Calculated properties

MACE-MPA-0 (machine-learned potential) run on CdFe4P4S [I4/mmm] finished: average volume per atom = 18.0 Å³ per atom
MACE-MPA-0 (machine-learned potential) run on AgAlMo₂O₈ [No. 3], -1.5% isotropic strain within the (001) plane finished: average volume per atom = 11.5 Å³ per atom
PBEsol run on In₂NAs [No. 156], +1% isotropic strain within the (0001) plane finished: average volume per atom = 21.6 Å³ per atom
PET-OMat-S (machine-learned potential) run on Pt2SiGe [Pmc21], -0.5% biaxial strain in the (001) plane finished: average volume per atom = 16.0 Å³ per atom
SevenNet-l3i5 (machine-learned potential) run on Cd₆S₃Se₂Te [No. 156], +0.75% isotropic strain within the (0001) plane finished: average volume per atom = 29.2 Å³ per atom
PBE run on Sr₂RuSnO₆ [No. 123], at a pressure of 8 GPa (remark: not the ground state) finished: average volume per atom = 12.6 Å³ per atom
PBE run on Pd₂Si [No. 194], at a pressure of 10 GPa finished: average volume per atom = 13.7 Å³ per atom; vs observed: Pd2Si (P-62m) at ambient pressure: volume = 13.94 Å³/atom (diffraction)
revPBE run on BiNiO3 [R3c] finished: average volume per atom = 11.9 Å³ per atom
MACE-MPA-0 (machine-learned potential) run on CuCr₂S₄ [No. 12] (remark: not the ground state) finished: average volume per atom = 16.9 Å³ per atom; vs observed: CuCr2S4 (Fd-3m): volume = 16.91 Å³/atom (diffraction)
PET-OMat-S (machine-learned potential) run on SrPd₂As₂ [No. 139] finished: average volume per atom = 20.4 Å³ per atom
r2SCAN run on InB₂N₃ [No. 36], +0.75% isotropic strain within the (100) plane finished: average volume per atom = 8.4 Å³ per atom
PBE+D3(BJ) run on Sb₂Se₃ [No. 62], under uniaxial strain of -1% in the [001] direction finished: average volume per atom = 26.2 Å³ per atom; vs observed: unstrained Sb2Se3 (Pnma): volume = 26.92 Å³/atom (diffraction)
MACE-MPA-0 (machine-learned potential) run on Li2MnSiO4 [Fmm2], +0.5% biaxial strain in the (100) plane finished: average volume per atom = 10.9 Å³ per atom; vs observed: unstrained Li2MnSiO4 (Pmn21): volume = 10.52 Å³/atom (295 K, diffraction)
PBE+U run on Ir₂CoO₆ [No. 15] finished: average volume per atom = 13.6 Å³ per atom
PBEsol run on Ti3MoSi2C6 [C2], -2% biaxial strain in the (001) plane finished: average volume per atom = 11.8 Å³ per atom
PBEsol run on TiGeSi [No. 15], -0.8% isotropic strain within the (001) plane finished: average volume per atom = 14.5 Å³ per atom